Computed values

Al$_2$InNP$_2$ [P3m1] by DFT-HSE06 → absorption edge at α = 10 μm⁻¹ 3.202 eV, spectral reflectance at 589 nm 23.63 %, RI at 589 nm 2.882, extinction coefficient k at 589 nm 0.160, RI at 193 nm 2.422, extinction coefficient k at 193 nm 2.575
Co$_4$Fe$_2$SiZn [P4/nmm], 2 + 2 superlattice by DFT-r2SCAN → formation enthalpy -0.28 eV/atom
CInOY [P6$_3$mc] by WC (remark: doubtful: it includes the strain energy of another functional's geometry) → formation enthalpy -1.24 eV/atom
ordered Sc$_{0.5}$Al$_{0.5}$N [Pmc2$_1$] by AM05 → hole effective mass (harmonic mean over directions) 0.453 m_e
ordered Cd$_{0.5}$Hg$_{0.5}$CN$_2$ [R-3m], 1 + 1 superlattice by MS-PBEl (remark: doubtful) → hole effective mass (harmonic mean over directions) 0.663 m_e
ordered Ga$_{0.5}$Al$_{0.25}$In$_{0.25}$P$_{0.25}$As$_{0.75}$ [Pmm2], 2 + 2 superlattice by DFT-r2SCAN → electron effective mass m* 0.08 m_e
Al$_2$BiGaO$_6$ [R3], 2 + 2 superlattice by DFT-r2SCAN → formation enthalpy -2.42 eV/atom
Cu3In [Pm-3m] by MACE-MPA-0 (machine-learned potential) → formation enthalpy 0.02 eV/atom
PbSe$_2$ [Pnnm] by r²SCANh → median of the optical transition energies 4.154 eV
ordered YCo$_2$Si$_{0.5}$Ge$_{0.5}$ [C2/m], 2 + 2 superlattice by DFT-PBEsol → V/N 15.2 Å3/atom
CoCuNiSn [Amm2], 1 + 1 superlattice by PET-OMat-S (machine-learned potential) → elastic Debye temperature θ$_D$ 351.2 K
Fe3AlSi2 [P4/mmm] by DFT-HSE06 → calculated energy gap 0.00 eV
SmOBr [P4/nmm] by HSE06+D3(BJ) → maximum spin magnetic moment on a single atom 4.905 μB
NiAs-type BaO [P63/mmc] by DFT-r2SCAN → C44 23.77 GPa, Poisson's ratio ν$_H$ in the Hill approximation 0.324, aggregate compressional wave velocity V$_P$ 4.291 km s⁻¹, transverse sound velocity v$_t$ of the polycrystalline aggregate 2.189 km s⁻¹, elastic Debye temperature θ$_D$ 266.6 K; vs measured: BaO (Fm-3m): Debye temperature = 320 K; BaO (rock salt, Fm-3m): Poisson's ratio = 0.256 (single crystal, 298 K, Hill average from single-crystal constants, ultrasonic pulse), longitudinal speed of sound = 4.523 km/s (298 K, adiabatic, Hill average of single-crystal constants, ultrasonic pulse), transverse speed of sound = 2.476 km/s (296 K, adiabatic, Hill average of single-crystal constants, ultrasonic pulse)
Y2Ni2Cu2ZnCd [Pm], 1 + 1 superlattice by SevenNet-0 (machine-learned potential) → bulk elastic modulus 74 GPa
Ag$_2$InS$_4$Sc [I-4], 1 + 1 superlattice by PET-MAD-S 1.6 (machine-learned potential) → formation enthalpy -0.95 eV/atom
AlCdFe$_6$ [Pm-3], 1 + 1 superlattice by DFT-r2SCAN → formation enthalpy 0.14 eV/atom
Ag$_2$BaSb$_2$ [I4/mmm] by DFT-HSE06 (remark: doubtful: it includes the strain energy of another functional's geometry) → formation enthalpy -0.57 eV/atom
PdPtV$_6$ [P-4m2], 2 + 2 superlattice by rev-vdW-DF2 (remark: doubtful: it includes the strain energy of another functional's geometry) → formation enthalpy -0.30 eV/atom
ordered HfS$_{0.5}$Se$_{1.25}$Te$_{0.25}$ [P3m1] by r²SCAN+D3(BJ) → calculated energy gap 0.00 eV
AlCoMn$_2$ [F-43m] by TASK → net magnetic moment μ 2.06 Bohr magnetons per atom; vs measured: saturation moment per atom = 0.5 μB (polycrystal, 5 K, SQUID magnetometry)
AgAuGeO$_2$ [C2/c] by SevenNet-l3i5 (machine-learned potential) → V/N 16.1 Å3/atom
AuBaSn [Pnma] by DFT-HSE06 → V/N 28.9 Å3/atom
AlSn$_2$Y$_2$ [Immm] by r²SCAN+D3(BJ) → D(E) averaged from about 0.4 eV below to about 0.4 eV above E$_F$ 0.488 states/eV per atom